First-principles data

HSE06 predicts that La2Ti4O11 [P31c] has a computed energy gap of 3.95 eV.
r2SCAN gives CuLi$_{3}$S$_{8}$ [#148] a net magnetic moment μ of 0.00 μ_B/atom.
derived from displacements and Berry phases for the dielectric response (r²SCAN+rVV10) gives LaO(O3) [Pmn21] a lowest polar transverse optical phonon frequency ω$_{TO}$ of 87 cm⁻¹.
r²SCANh predicts that Ca$_{7}$C$_{3}$N$_{6}$F$_{8}$ [#12] (remark: without LO-TO splitting) has an ω$_{max}$(Γ) of 2104 cm⁻¹.
r²SCAN+rVV10 predicts that a (01$\bar{1}$2)-oriented surface of nitrogen trifluoride [#160] has a γ$_{surf}$ of 0.07 J m-2.
r²SCAN+rVV10 predicts that a (112)-oriented surface of ordered MgCuSn$_{0.5}$Ge$_{0.5}$ [#115] has a work function Φ of 4.27 eV.
r2SCAN gives a (110)-oriented surface of Heusler Zn$_{2}$AuAg a γ$_{surf}$ of 0.95 J m-2.
r2SCAN predicts that Re$_{2}$Mo$_{4}$TaHf$_{5}$ [#38] has a G-modulus of 71 GPa and an elastic modulus of 191 GPa.
r2SCAN gives V3Mn3Si2 [R32] a crystal density of 6.46 g cm⁻³, a cohesion energy of 4.54 eV per atom and a DOS at the Fermi level of 0.647 per eV per atom.
r2SCAN predicts that TiFe$_{5}$O$_{8}$ [#166] has an atomic volume of 10.6 A^3/atom.
r2SCAN gives Zr$_{2}$Si$_{3}$ [#59] (spin-orbit: if heavy) a phonon-limited electrical resistivity at 300 K in the lowest-resistivity direction of 16.55 μΩ·cm, a ratio of the largest to the smallest principal resistivity of 2.58, a Ziman resistivity ρ$_{e}$-ph at T = 77 K (r²SCAN plus SOC correction, if any) of 1.94 μΩ·cm, a temperature coefficient of the phonon-limited resistivity at 300 K (r2SCAN, with any spin-orbit correction) of 0.404 % per K, a r2SCAN Drude scattering time τ of electrons at 300 K, including any SOC correction of 15.8 fs and a plasma frequency (r2SCAN, with any SOC correction) of 3.78 eV.
r²SCAN+rVV10 predicts that Bi$_{3}$MnBaLi [#129] has a crystal density of 7.71 g cm⁻³, an energy above the lowest-energy combination of other phases of 17 meV atom⁻¹, a cohesion energy of 3.05 eV per atom and a DOS at the Fermi level of 0.25 per eV per atom.
r2SCAN predicts that TaBP$_{2}$O$_{9}$ [#9] has a crystal density of 4.16 g cm⁻³ and a cohesion energy of 6.20 eV per atom.
HSE06 gives InCs$_{3}$Sb$_{2}$ [#2] a computed E$_{g}$ (direct) of 1.40 eV and a computed band gap with SOC of 1.20 eV.
DD-r²SCANH with spin-orbit coupling gives Al$_{2}$InZnAs$_{3}$Se [#160] an excess of the smallest direct bandgap over the fundamental bandgap at the DD-r2SCANH level of 0.00 eV.
r²SCAN+U gives V$_{6}$Ni$_{4}$Bi$_{2}$Ag$_{3}$NaO$_{24}$ [#2] a net magnetic moment μ of 0.00 μ_B/atom.
r²SCAN+rVV10 gives a (01$\bar{1}$3)-oriented surface of hexagonal Sb$_{2}$Te [#164] a work function Φ of 4.36 eV.
r²SCAN+rVV10 gives TiSeS [#164] (temperature: 300) a highest principal lattice thermal conductivity (LTC) at 300 K from an r2SCAN phonon BTE calculation of 7.90 W/mK, an isotropic average of the lattice thermal conductivity tensor at 300 K without isotopic disorder (phonon Boltzmann equation, r2SCAN meta-GGA) of 5.96 W/mK, a Γ$_{4ph}$/Γ$_{total}$ of heat-carrying phonons at 300 K (r2SCAN, BTE) of 6.0 %, a phonon MFP at 50% of cumulative κ$_{L}$ at 300 K from the Boltzmann transport equation with r2SCAN of 45.2 nm, a lattice contribution to the thermal conductivity along a at 300 K (Boltzmann transport, r2SCAN functional) of 7.90 W/mK and a b-axis lattice thermal conductivity at 300 K from the Boltzmann transport equation with r2SCAN of 7.90 W/mK. As measured, TiSeS (alloy, P-3m1) has a thermal conductivity of 0.96 W/(m K) (300 K, less the electrons' part).
DD-r²SCANH with spin-orbit coupling predicts that GaNaTe2 [Pna2_1, No. 33] has an excess of the smallest direct bandgap over the fundamental bandgap at the DD-r2SCANH level of 0.00 eV.
r2SCAN predicts that a (01$\bar{1}$8)-oriented surface of AlIrSi$_{6}$ [#166] has a work function Φ of 4.79 eV.
HSE06 predicts that Au$_{6}$Th$_{3}$Ba$_{3}$Sb$_{8}$ [#146] has a computed energy gap of 1.02 eV.
r²SCAN+rVV10 predicts that a (103)-oriented surface of SnGa$_{2}$CdP$_{4}$ [#121] has a γ$_{surf}$ of 0.90 J m-2.
r2SCAN gives rock-salt CaO [Fm-3m] a net magnetic moment μ of 0.00 μ_B/atom.
r2SCAN predicts that Zr2Co6B [Fm-3m] has a net magnetic moment μ of 0.32 μ_B/atom.
r²SCAN+rVV10 predicts that MoB$_{2}$S$_{4}$ [#187] has a G-modulus of 41 GPa and an elastic modulus of 100 GPa.
HSE06+D3 predicts that BiSbSe$_{3}$ [#62] has an atomic volume of 26.0 A^3/atom.
PBEsol predicts that Mo3Si4 [I4/mmm] has a G-modulus of 172 GPa and an elastic modulus of 412 GPa.
r2SCAN gives Sc$_{4}$NiN$_{3}$ [#99] an energy above the lowest-energy combination of other phases of 48 meV atom⁻¹ and a DOS at the Fermi level of 0.19 per eV per atom.
r²SCAN+rVV10 gives silver chloride [#129] a crystal density of 5.84 g cm⁻³ and a cohesion energy of 2.87 eV per atom. Experiment gives AgCl (Fm-3m) a cohesive energy of 127 kcal/mol (six-coordinate structure). Experiment gives AgCl (cerargyrite, Fm-3m) a density of 5.56 g/cm³ (given as specific gravity).
r2SCAN gives Tl$_{2}$Ta$_{3}$O$_{9}$TeF$_{3}$ [#198] an E$_{f}$ of -2.58 eV per atom.
r2SCAN gives a (21$\bar{3}$0)-oriented surface of Be$_{5}$CdSe$_{6}$ [#157] a γ$_{surf}$ of 0.43 J m-2.
r2SCAN gives the (111) surface of LiIn2GaF6 [Fm-3m] an ionization potential (IP) of 5.21 eV.